Task: estimate the PBEsol result for Rb2SnSb2 in #72.
Answer: electron effective mass 1.17 m_e

Q: What does HSE06 give for La3GeN in #221?
A: The calculated band gap is 0.00 eV.

Task: estimate the evGW@r²SCAN result for AuCl3 in #14.
Answer: calculated lowest direct band-gap energy E_dir 4.042 eV and median ħω of optical transitions 9.130 eV

Q: What does PBEsol+DMFT give for CrV3P4 in #6?
A: The largest persistent d-electron local moment in the paramagnet is 0.315 Bohr magnetons, the maximum instantaneous local moment of a d shell is 1.965 Bohr magnetons and the quasiparticle mass enhancement 1/Z is 1.313.

Q: What does LDA give for Fe4PtPd in #216?
A: The enthalpy of formation is -0.04 eV atom⁻¹.

Task: estimate the r2SCAN result for Sc2Hf2CoIrCu2 in #115 ((100)-plane biaxial strain: +4.5%, cell clamped out of plane).
Answer: density of electronic states g(E) within roughly 0.2 eV on either side of the Fermi level 0.714 states/eV per atom, E_strained − E_unstrained 60.21 meV/atom and average in-plane stress (tensile positive) 11.88 GPa

Q: What does HSE06 give for rutile SnO2 in #136 (+1.5% [110]/[001] shear strain)?
A: The E_strained − E_unstrained is 0.852 meV/atom and the τ is 1.512 GPa.

Task: estimate the r2SCAN result for calcite-type ZnCO3.
Answer: hole effective mass (harmonic mean over directions) 1.684 m_e

Q: What does rVV10 give for Nb2Se5 in #59?
A: The atomic volume is 32.5 Å^3/atom.

Q: What does HSE12 give for Au4AlGa3O8 in #1?
A: The calculated lowest direct band-gap energy E_dir is 1.371 eV.

Task: estimate the r²SCAN+D3(BJ) result for C12H16Cl2CuN4O8 in #2 (remark: doubtful: two programs disagree under rVV10).
Answer: maximum site-projected spin moment 0.638 Bohr magnetons

Q: What does PET-OMAD-S+D3(BJ) (machine-learned potential) give for BeCu2GeS4 in #82 (remark: without LO-TO splitting)?
A: The highest-frequency Γ mode without LO–TO splitting is 562 cm-1.

Task: estimate the PBEsol result for Sc3Ni in #63 (under biaxial strain of -1.5% in the (001) plane).
Answer: atomic volume 19.6 Å^3/atom

Task: estimate the LDA result for Mg2SeS in #115 (uniaxial strain ε = -3% along [100]).
Answer: atomic volume 23.7 Å^3/atom

Q: What does r²SCAN+rVV10 give for ZrTi3O8 in #6?
A: The electron effective mass is 4.48 m_e.

Q: What does r2SCAN give for MnSbS2Br in #12 (under biaxial strain of -1% in the (001) plane)?
A: The atomic volume is 23.3 Å^3/atom.
Experiment gives unstrained MnSbS2Br (C2/m) a volume of 23.38 Å³/atom (diffraction).

Task: estimate the r2SCAN result for Bi6O8Se in #148 (same cell size and shape as Bi6O8S).
Answer: mean nearest-neighbor separation 2.203 Å and mean distance between the selenium site and the 12 closest atoms 3.185 Å

Task: estimate the r²SCAN+SOC result for Mo2IrO6 in P-3m1 (at 5 GPa) (remark: not the ground state).
Answer: net magnetic moment μ 0.43 μ_B/atom

Task: estimate the r2SCAN result for LiMgLa2Rh2Si4 in #21.
Answer: enthalpy of formation -0.77 eV atom⁻¹

Q: What does PBEsol give for Fe2P2O7 in C2/m?
A: The atomic volume is 10.9 Å^3/atom.
Experiment gives Fe2P2O7 (P21/c) a volume of 11.11 Å³/atom (298 K, diffraction).

Task: estimate the SevenNet-l3i5 (machine-learned potential) result for NaCl-type YSe (uniaxial strain ε = +1.6% along [001]).
Answer: E_strained − E_unstrained 3.054 meV/atom and tension-positive uniaxial stress 2.466 GPa

Task: estimate the TASK result for B5PAs3Sb in #160 ((0001)-plane biaxial strain: +1%, cell clamped out of plane).
Answer: hole effective mass (harmonic mean over directions) 0.237 m_e

Task: estimate the r2SCAN result for ZnInAsSe in #160 (under biaxial strain of +4.5% in the (0001) plane).
Answer: lowest photon energy hν with α ≥ 10 μm⁻¹ 1.897 eV, optical reflectivity at a wavelength of 589 nm 30.00 %, refractive index at a wavelength of 589 nm 3.325, imaginary refractive index (589 nm) 0.542, refractive index at a wavelength of 193 nm 1.685 and imaginary refractive index (193 nm) 2.086

Q: What does N12-SX give for W2CrS4Se2 in P3m1?
A: The calculated band gap is 1.03 eV.